DFT results

We ran PBEsol+D3 on Ga2TeSe (R3m) (remark: without LO-TO splitting) and found that its highest zone-center phonon is 300 cm-1.

When LaO3Sc (P3m1) is calculated with DFT (PBEsol) (remark: without LO-TO splitting), the highest zone-center phonon is 576 cm-1.

We ran PET-OMat-S (machine-learned potential) on NiAl (R-3m) (+1.6% biaxial strain in the (0001) plane, other dimensions held) (remark: without LO-TO splitting) and found that its highest zone-center phonon is 323 cm-1.

We ran DFT (PBEsol) on monoclinic NaOH (P21/m) (+2.25% biaxial strain in the (010) plane, other dimensions held) (remark: without LO-TO splitting) and found that its highest zone-center phonon is 3675 cm-1.

Experimentally, CaSe (Fm-3m) has a highest zone-centre phonon of 168 cm⁻¹ (single crystal, infrared reflection). When rock salt CaSe (Fm-3m) is calculated with DFT (PBEsol) (remark: without LO-TO splitting), the highest zone-center phonon is 182 cm-1.

We ran PBE+D3(BJ) on Hf3S4Se2 (P-3m1) (biaxially strained by +2% in the (0001) plane) (remark: without LO-TO splitting) and found that its highest zone-center phonon is 314 cm-1.

When CNVZr (R3m) is calculated with SevenNet-0 (machine-learned potential) (remark: without LO-TO splitting), the highest zone-center phonon is 557 cm-1.

We ran DFT (PBE) on delta-WN (P-6m2) (remark: without LO-TO splitting) and found that its highest zone-center phonon is 460 cm-1.

When As2CaPd2 (I4/mmm) is calculated with r2SCAN meta-GGA (remark: without LO-TO splitting), the highest zone-center phonon is 239 cm-1.

We ran DFT-LDA on ordered Sn0.5Si0.5C (P-4m2) (remark: without LO-TO splitting) and found that its highest zone-center phonon is 723 cm-1.

We ran DFT-LDA on Ge7Pb (Pmm2) (remark: without LO-TO splitting) and found that its highest zone-center phonon is 281 cm-1.

When La2Co3Cu3 (Pmmm) is calculated with PET-OMat-S (machine-learned potential) (remark: without LO-TO splitting), the highest zone-center phonon is 197 cm-1.

When Mo2PtNi (P2/m) is calculated with MACE-MPA-0 (machine-learned potential) (remark: without LO-TO splitting), the highest zone-center phonon is 164 cm-1.

We ran GFN1-xTB (tight binding) on TiS2 (P63/mmc) (-1.5% uniaxial strain along [0001], other dimensions held) (remark: doubtful: it relaxed to a cell whose proportions differ from the given one's by over 8%; without LO-TO splitting) and found that its highest zone-center phonon is 369 cm-1.

When AgF3Li2 (P6_3/mcm) is calculated with PET-MAD-S 1.6 (machine-learned potential) (remark: without LO-TO splitting), the highest zone-center phonon is 534 cm-1.

Experiment gives Si0.5Ge0.5 (diamond-type random alloy, Fd-3m) a highest zone-centre phonon of 490 cm⁻¹ (film, 300 K, Raman scattering). We ran GFN1-xTB (tight binding) on SiGe (Ama2) (remark: without LO-TO splitting) and found that its highest zone-center phonon is 430 cm-1.

We ran PET-OMAD-S (machine-learned potential) on In2GaP2Sb (P3m1) (remark: without LO-TO splitting) and found that its highest zone-center phonon is 333 cm-1.

We ran DFT (PBEsol) on CuGaO8W2 (P2) (remark: without LO-TO splitting) and found that its highest zone-center phonon is 851 cm-1.

We ran PBE+D3(BJ) on HgLiP (F-43m) (remark: doubtful: the k-mesh, or the interpolation on it, may be too coarse; without LO-TO splitting) and found that its highest zone-center phonon is 266 cm-1.

When BrCl2K3 (P-3m1) is calculated with DFT (PBE) (remark: without LO-TO splitting), the highest zone-center phonon is 121 cm-1.

When PbSi3C4 (P3m1) (-0.75% uniaxial strain along [11-20]) is calculated with DFT (PBE) (remark: without LO-TO splitting), the highest zone-center phonon is 881 cm-1.

When S (Fddd) is measured, the highest zone-centre phonon is 477 cm⁻¹ (the highest of the modes with A_g symmetry, below 20 K, by vibrational spectroscopy). We ran vdW-DF-cx on S (P3121) (remark: without LO-TO splitting) and found that its highest zone-center phonon is 450 cm-1.

We ran MACE-MPA-0 (machine-learned potential) on TaNbCo6 (Fm-3m) (remark: without LO-TO splitting) and found that its highest zone-center phonon is 261 cm-1.

We ran rev-vdW-DF2 on HfSSe (C2/m) (under an applied pressure of 3 GPa) (remark: without LO-TO splitting) and found that its highest zone-center phonon is 314 cm-1.